Calculated properties

formula & symmetry & system & theory & remark & result & experiment \\
\hline
Ge2Si3 & Cm & neutral Ge vacancy (site 3 of 4), 30-atom cell, Ge-rich & LDA & doubtful: it includes the strain energy of another functional's geometry & defect formation enthalpy ΔHf 3.7 eV & - \\
trigonal PtNiAgAl3 & P3m1, no. 156 & (11-20) surface plane, 5.8 Å thin film & HSE06 & - & density of states N(E) averaged over approximately EF ± 0.2 eV 0.312 states/eV per atom & - \\
tetragonal MgCr2O4 & I4_1/amd, no. 141 & Cd incorporated on the Cr sublattice, sublattice concentration 1/8 & optB88-vdW & doubtful: the moment doesn't fit the electron count, so bands are partly filled on this k-mesh & net spin magnetic moment per cell 2.522 μ_B; maximum spin magnetic moment on a single atom 2.577 μ_B & - \\
orthorhombic BaMg2Te2S & Imm2, no. 44 & - & PBEsol & - & ΔE_mix vs. Immm BaMg2S3 and Immm BaMg2Te3 32.78 meV per atom & - \\
trigonal Mn6CN2 & P-31m, no. 162 & (11-20) surface plane, 4.7 Å thin film & PBEsol & - & total magnetic moment per atom 1.3 Bohr magnetons per atom & - \\
hexagonal Ba2Cu6P3 & P-62m, no. 189 & (10-10) surface plane, 20.0 Å thin film & BEEF-vdW & doubtful: the cells may differ in a second way, such as a distortion that only some of them made, so their differences needn't come from the stated change & work function Φ 2.9 eV & - \\
orthorhombic MgSc2In & Cmcm, no. 63 & - & r²SCAN & - & density of states N(E) averaged over approximately EF ± 0.4 eV 0.720 states/eV per atom & - \\
orthorhombic InAlSe2 & Pmn2_1, no. 31 & - & AM05 & - & hole effective mass mh* harmonically averaged over directions 0.438 m₀ & - \\
orthorhombic Ga2O3 & Pbcn, no. 60 & (100) surface plane, 7.4 Å thin film & PBEsol & - & CBM depth below vacuum 4.1 eV & Ga2O3 (C2/m): electron affinity 4 eV (single crystal, (100) face, photoemission spectroscopy) \\
monoclinic La2Pt2Ge3 & P2_1/m, no. 11 & - & r²SCAN & - & density of states N(E) averaged over approximately EF ± 0.4 eV 0.389 states/eV per atom & - \\
hexagonal BaPd2Ga & P6_3/mmc, no. 194 & (11-20) surface plane, 8.8 Å thin film & LDA & - & work function Φ 2.9 eV & - \\
monoclinic Ag7In3 & C2/m, no. 12 & (100) surface plane, 14.6 Å thin film & HSE06 & - & computed band gap 0.0 eV & - \\